Calculated properties

| crystal | symmetry | case | functional | remark | calculated band gap E_g [eV] | experiment |
|---|---|---|---|---|---|---|
| MoNiB2 | P21/m | (010) surface, 9.1 Å film | mBEEF | - | 0.0 | - |
| NbPt2Pd6 | C2/m | (001) slab, 5.9 Å thick layer | r2SCAN | - | 0.0 | - |
| Ru2AuAl3 | - | (110) slab, thickness ≈ 11 Å, indices referred to the ordered cell, Ga substituted for the outermost Al | optPBE-vdW | - | 0.0 | - |
| SnF3 | Fm-3m | (001) slab, 13.0 Å thick layer | PBEsol | - | 2.5 | - |
| CeCd3 | I4/mmm | - | HSE06 | - | 0.0 | - |
| HfSnSe2Te2 | C2/m | - | HSE06 | - | 0.0 | - |
| Cu2SnS3 | Cm | - | OFR2 | - | 0.0 | - |
| InAu2Sb | P4/mmm | - | HSE06 | - | 0.0 | - |
| Rb4Na2BiAs | C2/m | - | HSEsol | - | 0.4 | - |
| SiBiTe3 | P-31m | atomically thin sheet, 2-layer | PBEsol+D3 | - | 1.0 | bulk SiBiTe3 (R-3): band gap 0.25 eV (infrared absorption edge) |
| Zr7TaC4 | P3m1 | - | HSEsol | - | 0.0 | - |
| CsRbMn2Br6 | P-6m2 | - | rSCAN | not the ground state | 2.1 | - |
| BaCo2F6 | P-31m | - | HSE06 | - | 5.1 | - |
| MgCuAs | P63mc | (10-10) slab, 7.1 Å thick layer | HSEsol | - | 0.5 | - |
| RbAlPH | P63mc | (11-20) slab, 7.9 Å thick layer | HSE03 | - | 2.3 | - |
| CoFe2Se4 | C2/m | (010) slab, 8.7 Å thick layer | PBEsol | - | 0.0 | - |
| Cs2AgCl7 | I4/mmm | - | HSE06 | - | 1.9 | - |
| Hf2PtSi2 | P4/mbm | - | HSE06 | - | 0.0 | - |
| LaAuO | P4/nmm | (101) slab, 7.0 Å thick layer | HSE12s | - | 1.0 | - |
| TaNbS5 | C2 | - | evGW0@r2SCAN | - | 1.0 | - |
| ZrTiSn | P-62m | (10-10) surface, 6.4 Å film | HSE06 | - | 0.0 | - |
| V2WSi3Ge3 | C2 | - | HSE06 | - | 0.0 | - |
| WPt5Zn4 | P4/mmm | (110) slab, 3.9 Å thick layer | r2SCAN+rVV10 | - | 0.0 | - |
| Ag2In | - | (001) film, about 12 Å thick ({0001} on the underlying hexagonal axes) | HSE06 | - | 0.0 | - |
| Cu2HfP2 | P-3m1 | (0001) slab, 12.1 Å thick layer | HSE06 | - | 0.0 | - |
| Zr4Cu3AuIn4 | P-43m | - | HSE06 | - | 0.0 | - |
| La5RuSn2 | Pbam | (010) slab, 6.2 Å thick layer | HSE06 | - | 0.0 | - |
| Ba2Cu2SSe2 | P-1 | - | LAK | - | 1.4 | - |
| CaAlAsO | P63mc | - | HISS | - | 3.2 | - |
| AlCu | P21/m | (010) slab, 6.0 Å thick layer | vdW-DF-C09 | - | 0.0 | bulk AlCu (C2/m): band gap 0 eV (metallic, no gap) |
| MgGa2 | - | (0001) slab, ca. 10 Å thick, outermost gallium exchanged for aluminum | HSE06 | - | 0.0 | - |
| Zr2ZnIn | - | (100) slab, ~11 Å thick ({110} of the parent tetragonal lattice), outermost In replaced by Ga | HSE06 | - | 0.0 | - |